* CuIn (#164): MACE-MPA-0 (machine-learned potential) volume 19.0 Å³ per atom
* ScYAl₂O₆ (#155), at 1.5 GPa: PET-MAD-S 1.6 (machine-learned potential) volume 9.7 Å³ per atom
* CSi₃ (#160), -1.2% biaxial strain in the (0001) plane: DFT (PBEsol) (remark: doubtful) energy relative to the unstrained cell 2.575 meV/atom
* BaHgS₂ (#166): DFT (PBE) volume 39.7 Å³ per atom [experimental value: BaHgS2 (Pmc21): volume = 27.86 Å³/atom (296 K, diffraction)]
* Nb₈CN₇ (#12), -1% uniaxial strain along [100]: optB88-vdW density of states within about 0.4 eV of the Fermi level 0.283 states/eV per atom
* cubic perovskite SrHfO₃, at 4 GPa: GW (G0W0 from PBE) calculated smallest direct gap 5.857 eV [experimental value: SrHfO3 (Pnma): band gap = 6.1 eV (film, spectroscopic ellipsometry)]
* HfWGeSiO₈ (#2): PET-MAD-S 1.6 (machine-learned potential) shear modulus (Hill average) 151.7 GPa, Young's modulus (Hill average) 381.6 GPa, Poisson's ratio (Hill average) 0.258, longitudinal speed of sound in a polycrystal 7.586 km/s, transverse speed of sound in a polycrystal 4.332 km/s, elastic Debye temperature 662.6 K
* BaSrRuTiO₆ (#119): MACE-MPA-0 (machine-learned potential) volume 12.9 Å³ per atom
* B1 ZrN: DFT (PBEsol) bulk modulus 270 GPa [experimental value: bulk modulus = 248 GPa]
* SnSiGe₈C₂ (#8), +1.6% biaxial strain in the (010) plane: r²SCAN+rVV10 density of states within about 0.4 eV of the Fermi level 0.085 states/eV per atom
* ZrTiGeSi₃ (#5): revPBE density of states within about 0.2 eV of the Fermi level 0.361 states/eV per atom
* AlInGa₂O₆ (#164), +0.75% biaxial strain in the (10-10) plane: HSE06@PBE calculated smallest direct gap 3.508 eV